First-principles data

[HSE06] Ga2 Nb1 O5 (#2): formation energy from the elements = -2.19 eV/atom
[r2SCAN] Nb1 O8 Ta2 (#2): formation energy from the elements = -2.85 eV/atom
[r2SCAN] Cu1 Fe1 Mn2 N1 (#123): B0 = 151 GPa
[r2SCAN+DMFT on the frontier bands at 600 K] Ba2 Mo1 O6 Zr1 (#139), bands: r2scan, kelvin: 600: instantaneous local magnetic moment along one axis from DMFT on the frontier bands = 1.98 μB
[r2SCAN] Ge1 Ir1 (#194): formation energy from the elements = -0.28 eV/atom [observed: Ge1 Ir1 (Pnma): formation enthalpy = -66.2 kJ/mol (by direct synthesis calorimetry)]
[r2SCAN+U] CaCu3SnTc3O12 (R-3) (remark: the magnetic order is undecided): maximum on-site magnetic moment = 1.62 μB, magnetization = 0.00 T, energetic preference for ferromagnetism over the lowest-lying alternative ordering = -142 meV per magnetic atom
[PBEsol] YCoGe (Pnma), element: Co: Vzz(Co) = 3.99 10²¹ V/m², Co quadrupolar asymmetry parameter ηQ = 0.64, CQ(⁵⁹Co) = 40.48 MHz, position of the highest-frequency line in the Co-59 NQR spectrum = 8.31 MHz
[r2SCAN] Co1 S2 (#58): magnetic moment per atom = 0.33 μB per atom [observed: Co1 S2 (pyrite, Pa-3): saturation moment per atom = 0.3 μB]
[r2SCAN] Al1 Ga3 O3 (#2): crystal density = 4.99 g/cm3, E_hull (compound itself excluded from the hull) = 79 meV/atom, cohesion energy = 4.81 eV/atom, DOS(EF) = 0.06 per eV per atom
[r2SCAN+U] Mn2Zr3O8 (P4332): elastic shear modulus = 37 GPa, Young's modulus (Y) = 98 GPa
[r2SCAN] Mn1 Ni1 O3 (#2): crystal density = 5.62 g/cm3, E_hull (compound itself excluded from the hull) = 77 meV/atom, cohesion energy = 4.95 eV/atom
[r2SCAN+U] Fe7 O12 Ru1 (#1): V/N = 10.2 A^3/atom
[r2SCAN] Ba2Mn5N5 (I4/m): maximum on-site magnetic moment = 3.06 μB, magnetization = 0.00 T, absolute spin polarisation at the Fermi level = 0.00 %
[r2SCAN] V2WMo (F-43m): computed bandgap energy = 0.00 eV
[r2SCAN+rVV10] Bi1 Sc3 Te6 (#123): magnetic moment per atom = 0.00 μB per atom
[r2SCAN+rVV10] Ag3 Al1 P2 (#72): crystal density = 5.84 g/cm3, E_hull (compound itself excluded from the hull) = 164 meV/atom, cohesion energy = 3.48 eV/atom